First-principles data

Crystal, Space group, System, lab value, Method, Remark, Atomic volume [Å³/atom]
β-magnesium chloride, -, -, volume 22.68 Å³/atom (diffraction), PBE+D4, -, 22.3
C15 lanthanum dialuminide, -, -, -, r²SCAN, -, 22.4
SiC₃, P4̄m2, biaxially strained by +1.5% in the (001) plane, -, GGA-PBEsol, -, 8.1
Pb3TiZr2O9, Cmmm, at 12 GPa, -, PET-OMAD-S (machine-learned potential), -, 12.7
silica (SiO₂), Pna2₁, [001] axis strained uniaxially by +1.2%, "unstrained SiO2 (P3221): volume 12.56 Å³/atom (298 K, diffraction)", non-SCC DFTB (tight binding), -, 14.1
Ge₂Sc₂Te₅, P3̄m1, biaxially strained by +1.2% in the (0001) plane, -, rVV10, -, 30.2
LaP5, P21/m, +1.5% biaxial strain in the (001) plane, -, GGA-PBE, doubtful: this method may have relaxed the cell to another structure than the given one, 21.6
ZrNb2IrSi4, Pm, -, -, optB88-vdW, -, 15.9
HfTi₄Se₁₀, P3̄m1, biaxially strained by +2.4% in the (0001) plane, -, PBE+D3(BJ), -, 22.0
Pt₂SSe₃, Cm, biaxially strained by -0.8% in the (100) plane, -, PBE+D3(BJ), -, 19.1
B₆P₅As, Cm, -, -, PET-OMAD-S (machine-learned potential), -, 11.9
PbMnTiO₄, I4mm, -, -, rev-vdW-DF2, -, 12.7
Eu₂MgO₃, Immm, biaxially strained by -0.8% in the (010) plane, -, GGA-PBEsol, -, 13.4
aluminum nitride (AlN), Fm3̄m, -, AlN (P63mc): volume 10.43 Å³/atom (diffraction), WC, -, 8.4
lead zirconate (PbZrO₃), P4mm, -, "PbZrO3 (Pbam): volume 14.27 Å³/atom (100 K, diffraction)", MACE-MPA-0 (machine-learned potential), -, 15.2
Pt₂Pd₃Ge₂Sn₃, P3m1, -, -, GGA-PBEsol, -, 19.7